optB88-vdW predicts that GaAl4Sb3As2 in R3m (remark: doubtful: it includes the strain energy of another functional's geometry) has a formation enthalpy of -0.29 eV per atom.
optB88-vdW predicts that WRu3AlGa intermetallic in I4/mmm, No. 139 (remark: doubtful: it includes the strain energy of another functional's geometry) has a formation enthalpy of -0.29 eV per atom.
SG4 predicts that Mg2Sc2Au3Zn intermetallic in P-4m2, No. 115 has a formation enthalpy of -0.63 eV per atom.
r²SCAN+D3(BJ) predicts that Sn2HfGeO8 in Cmm2, No. 35 has a formation enthalpy of -2.33 eV per atom.
PBEsol+D3(BJ) predicts that Ag3SbS2Te2 in C2, No. 5 (remark: doubtful: it includes the strain energy of another functional's geometry) has a formation enthalpy of 0.04 eV per atom.
SCAN predicts that PtPdSi (platinum palladium silicide) in F-43m, No. 216 has a formation enthalpy of -0.83 eV per atom.
PET-OMat-S (machine-learned potential) gives C7Ge4Si in P3m1, No. 156 a formation enthalpy of 0.79 eV per atom.
AM05 gives SnGeSi6 in R3m, No. 160 a formation enthalpy of 0.07 eV per atom.
PET-OMat-S (machine-learned potential) predicts that Hf3NbPd2 intermetallic in P4mm, No. 99 has a formation enthalpy of -0.41 eV per atom.
DFT-r2SCAN predicts that InAl4Sb5 (indium aluminum antimonide) in I-4m2, No. 119 has a formation enthalpy of -0.26 eV per atom.
DFT-PBEsol gives Ni2AuIn in P4/mmm a formation enthalpy of -0.13 eV per atom.
AM05 gives SrMgAgZn in R3m a formation enthalpy of -0.16 eV per atom.
DFT-r2SCAN gives Ru2PdAl3 intermetallic in Cmmm, No. 65 a formation enthalpy of -0.89 eV per atom.
DFT-r2SCAN predicts that CsKNb2O6 in R3m has a formation enthalpy of -2.64 eV per atom.
DFT-r2SCAN gives pyrite-type OsSe2 a formation enthalpy of -0.28 eV per atom. Experiment gives it a formation enthalpy of -136 kJ/mol (powder, 298 K, torsion effusion decomposition pressures).
r²SCAN+D3(BJ) predicts that MgRbH2F in P4/mmm, No. 123 has a formation enthalpy of -1.41 eV per atom.
r²SCAN-L gives NbCuSn intermetallic in P63/mmc, No. 194 a formation enthalpy of 0.04 eV per atom.
DFT-HSE06 gives Sr4ZnCdBi4 intermetallic in Cm, No. 8 a formation enthalpy of -0.83 eV per atom.
r²SCAN+D3(BJ) gives NbOBr2I in C2/m a formation enthalpy of -1.61 eV per atom.
AM05 gives Ag3PSe4 in P-43m, No. 215 a formation enthalpy of 0.02 eV per atom.
DFT-PBEsol gives NbV2Au9 intermetallic in P-3m1, No. 164 a formation enthalpy of 0.13 eV per atom.
PET-MAD-S 1.6 (machine-learned potential) gives Al7P2Bi3Sb2 in R3m, No. 160 a formation enthalpy of -0.19 eV per atom.
optB86b-vdW gives SnZn2GeSb4 in I-4, No. 82 (remark: doubtful: it includes the strain energy of another functional's geometry) a formation enthalpy of 0.01 eV per atom.
DFT-PBEsol predicts that GaTlMg2Li2O6 in C2, No. 5 has a formation enthalpy of -1.95 eV per atom.